When UGeTe (space group No. 139) is calculated with hybrid DFT (HSE06), the largest local spin magnetic moment μ_spin is 2.049 Bohr magnetons. Measurements on it find an ordered moment of 1.5 μB (for U, 4 K, neutron powder diffraction).